## Pd5AgTe (palladium silver telluride) [P4/mmm]
LDA results
mean atomic volume: 16.3 Å3/atom

## CaMgO2 (calcium magnesium oxide) [P3121]
r2SCAN results
mean atomic volume: 13.8 Å3/atom

## NiAl3 (nickel trialuminide) [Pmmm]
SG4 results
mean atomic volume: 13.9 Å3/atom

## SrLaPd2Sb2 (strontium lanthanum palladium antimonide) [P-3m1]
r2SCAN results
mean atomic volume: 26.5 Å3/atom

## RhAsSe [P213]
PET-OMAD-S (machine-learned potential) results
mean atomic volume: 17.3 Å3/atom

## EuC2 (europium dicarbide) [I4/mmm], +1% biaxial strain in the (001) plane
r2SCAN results
mean atomic volume: 17.0 Å3/atom
lab value: unstrained EuC2 (C2/c): volume = 18.70 Å³/atom (298 K, diffraction)

## Zn4SSe3 [P3m1]
r2SCAN+D3(BJ) results
mean atomic volume: 21.6 Å3/atom

## Ag2HgPbS2Te2 [Fmm2]
rVV10 results
mean atomic volume: 31.2 Å3/atom

## GeO2 (germanium oxide) [Fm-3m]
SCAN+rVV10 results
mean atomic volume: 8.9 Å3/atom
lab value: GeO2 (P42/mnm): volume = 9.22 Å³/atom (diffraction)

## MgHg3Te4 (magnesium mercury telluride) [P-43m]
r2SCAN50 results
mean atomic volume: 33.7 Å3/atom

## CsHgBiBr3Cl3 [P1]
MACE-MPA-0 (machine-learned potential) results
mean atomic volume: 42.4 Å3/atom

## Nb2Mo2CN2 [Imm2]
HSE03 results
mean atomic volume: 11.3 Å3/atom

## Cs2Bi2O5 (cesium bismuth oxide) [P1], -1.5% uniaxial strain along [100]
r2SCAN results
mean atomic volume: 22.8 Å3/atom

## Cd2Pb2AsP2Sb [C2]
r2SCAN results
mean atomic volume: 30.0 Å3/atom

## PtAg2Cu4 intermetallic [I4/mmm]
PBEsol results
mean atomic volume: 14.8 Å3/atom

## CaCo3SnGe (calcium cobalt tin germanide) [P-6m2]
HSE06 results
mean atomic volume: 16.0 Å3/atom

## Mg2ZrTiO6 (magnesium zirconium titanium oxide) [C2/m]
PBEsol results
mean atomic volume: 10.9 Å3/atom

## CuCd2GaSe4 (copper cadmium gallium selenide) [I-4]
r2SCAN results
mean atomic volume: 25.1 Å3/atom

## IrPt2Al3 intermetallic [Cmmm]
optB86b-vdW results
mean atomic volume: 14.3 Å3/atom

## Na2YSbTe4 [P2/m]
r2SCAN results
mean atomic volume: 31.8 Å3/atom

## Ba2Cu2HfSe3S2 [C2/m]
SOGGA results
mean atomic volume: 22.5 Å3/atom

## ScTiAg [P4/nmm]
HISS results
mean atomic volume: 19.3 Å3/atom

## KAu (potassium auride) [Cmcm]
PBEsol results
mean atomic volume: 31.1 Å3/atom

## Be2Mg2Se3Te [R3m], -2% uniaxial strain along [1-100]
MACE-MPA-0 (machine-learned potential) results
mean atomic volume: 23.2 Å3/atom

## Ga5AlN6 [Cmmm], +2% biaxial strain in the (001) plane
r2SCAN results
mean atomic volume: 9.4 Å3/atom

## stannite Cu2HgSiTe4, +1% biaxial strain in the (110) plane
PET-MAD-S 1.6+D3(BJ) (machine-learned potential) results
mean atomic volume: 27.9 Å3/atom

## PtIn2 [Fm-3m]
rVV10 results
mean atomic volume: 23.4 Å3/atom
lab value: volume = 21.48 Å³/atom (diffraction)

## In3AsS2 [C2/m]
PET-MAD-S 1.6 (machine-learned potential) results
mean atomic volume: 22.6 Å3/atom

## SrAgIn intermetallic [Imm2]
PET-OMAD-S (machine-learned potential) results
mean atomic volume: 26.6 Å3/atom

## YScSn2 intermetallic [Pm]
r2SCAN+SOC results
mean atomic volume: 25.7 Å3/atom

## HfZrAsP [R3m]
r2SCAN results
mean atomic volume: 19.1 Å3/atom

## LaAuZn2Sn intermetallic [Imm2]
r2SCAN results
mean atomic volume: 21.8 Å3/atom